Q: What does CHGNet 0.3.0 (machine-learned potential) give for Sr3FeTeO7 in I4mm?
A: The B<sub>0</sub> is 90 GPa.

Q: What does DFT (PBEsol) give for SiCO<sub>4</sub> in No. 4?
A: The B<sub>0</sub> is 59 GPa.

Q: What does r²SCAN+D3(BJ) give for Sb<sub>2</sub>Se<sub>3</sub> (antimony selenide) in No. 12?
A: The V/N is 28.0 Å3/atom.
In experiments on Sb2Se3 (Pnma), the volume is 27.09 Å³/atom (diffraction).

Task: estimate the DFT (PBEsol) result for CoPd<sub>3</sub>Ni<sub>2</sub> in No. 38.
Answer: total magnetic moment per atom 0.74 μB per atom

Task: estimate the DFT (PBE) result for Zr<sub>4</sub>Mo<sub>5</sub>Fe<sub>3</sub> in No. 12.
Answer: total magnetic moment per atom 0.34 μB per atom

Task: estimate the PET-OMat-S+D3(BJ) (machine-learned potential) result for ordered ZnS<sub>0.6</sub>Se<sub>0.4</sub> in No. 160 (under +1.5% shear between [0001] and [1-100]).
Answer: strain energy 0.367 meV per atom and σ<sub>shear</sub> 0.381 GPa

Task: estimate the mBJ result for ordered Ge<sub>1.5</sub>Si<sub>1.5</sub>N<sub>4</sub> in No. 174.
Answer: effective mass of electrons 0.38 m0

Task: estimate the DFT (PBEsol) result for TiVAl<sub>2</sub> in No. 123.
Answer: V/N 14.8 Å3/atom

Q: What does DFT (PBE) give for V<sub>2</sub>Te<sub>3</sub> in No. 148 (biaxial ε<sub>∥</sub> = +1%, (0001) plane)?
A: The strain along the (0001) plane normal is -0.995 %.

Q: What does DFT (PBEsol) give for AgInSTe in No. 160?
A: The electronic density of states near the Fermi level (within about 0.2 eV) is 0.376 states/eV per atom and the average v<sub>F</sub> is 5.312 10⁵ m/s.

Task: estimate the MACE-MPA-0 (machine-learned potential) result for ordered Hf<sub>0.5</sub>Zr<sub>0.5</sub>C in No. 123.
Answer: V/N 12.9 Å3/atom

Task: estimate the DFT (PBEsol) result for HfVS<sub>4</sub> in No. 11.
Answer: crystallographic density D<sub>x</sub> 5.675 g cm⁻³, avg. NN distance r<sub>NN</sub> 2.435 Å, unit cell dimension a 6.750 Å, lattice constant b 3.553 Å, c-axis length 9.069 Å and angle β between the conventional lattice vectors a and c 105.8 deg

Task: estimate the DFT (PBE) result for cubic cesium lead bromide (uniaxial strain ∥ [110]: -1%).
Answer: V/N 43.2 Å3/atom
Measurements on unstrained CsPbBr3 (Pm-3m) find a volume of 40.45 Å³/atom (diffraction).

Q: What does PW91 give for In3NAs2 in Imm2?
A: The theoretical VBM–CBM gap is 0.00 eV.

Task: estimate the PBE+D3(BJ) result for SnPt<sub>2</sub>S<sub>6</sub> in No. 162 (biaxial ε<sub>∥</sub> = +2%, (0001) plane).
Answer: unit cell dimension a 6.329 Å, c-axis length 5.292 Å, crystallographic density D<sub>x</sub> 6.342 g cm⁻³, avg. NN distance r<sub>NN</sub> 2.430 Å, shortest Sn nearest-neighbour distance 2.580 Å and longest Sn bond length in the first coordination shell 2.580 Å

Q: What does DFT (PBEsol) give for CsLaFeTaO<sub>6</sub> in No. 216?
A: The heat of formation is -2.39 eV per atom.

Task: estimate the DFT (PBEsol) result for hexagonal close-packed ruthenium.
Answer: electronic density of states near the Fermi level (within about 0.2 eV) 0.791 states/eV per atom, average v<sub>F</sub> 6.595 10⁵ m/s and melting point 2751 K
In experiments on it, the melting point is 2607 K (CRC Handbook value).

Task: estimate the DFT (PBE) result for Sc<sub>2</sub>Ru<sub>3</sub>Ni<sub>3</sub>C<sub>2</sub> in No. 115 (biaxial ε<sub>∥</sub> = +1%, (001) plane).
Answer: strain along the (001) plane normal -0.772 %

Q: What does rev-vdW-DF2 give for CrVSe<sub>2</sub>Te<sub>2</sub> in No. 187?
A: The electronic density of states near the Fermi level (within about 0.2 eV) is 0.530 states/eV per atom, the degree of spin polarisation around E<sub>F</sub> is -10.18 % and the largest local magnetic moment (spin contribution) is 0.786 Bohr magnetons.

Q: What does PET-MAD-S 1.6 (machine-learned potential) give for Al<sub>2</sub>O<sub>3</sub> (alumina) in No. 160 (uniaxial strain ∥ [11-20]: +0.75%)?
A: The V/N is 9.1 Å3/atom.
In the lab, unstrained Al2O3 (R-3c) shows a volume of 8.48 Å³/atom (diffraction).

Q: What does rVV10 give for ordered GeS<sub>0.25</sub>Se<sub>0.75</sub> in No. 6 (uniaxial strain ∥ [100]: +1.2%)?
A: The theoretical VBM–CBM gap is 1.01 eV.
In experiments on GeS0.25Se0.75 (alloy, Pnma), the band gap is 1.27 eV (nanostructure, diffuse reflectance).

Q: What does DFT (PBEsol) give for ordered Sc<sub>0.5</sub>Al<sub>0.5</sub>N in No. 10?
A: The crystallographic density D<sub>x</sub> is 4.232 g cm⁻³, the avg. NN distance r<sub>NN</sub> is 2.103 Å, the unit cell dimension a is 5.236 Å, the lattice constant b is 3.031 Å, the c-axis length is 10.03 Å and the angle β between the conventional lattice vectors a and c is 99.91 deg.

Q: What does HSE06@PBE give for α-Cs3Sb2Cl9 in P321 (at 8 GPa)?
A: The theoretical VBM–CBM gap is 2.26 eV.
Experiment gives Cs3Sb2Cl9 (P321) at ambient pressure an optical gap of 2.86 eV (single crystal, 295 K, UV-vis absorption edge).

Q: What does DFT (PBEsol) give for 4H-ZnS in P63mc (-2.25% biaxial strain in the (0001) plane) (remark: without LO-TO splitting)?
A: The top zone-centre optical mode is 349 cm^-1.
As measured, unstrained ZnS (F-43m) has a highest zone-centre phonon of 277.5 cm⁻¹ (16 K, Raman scattering).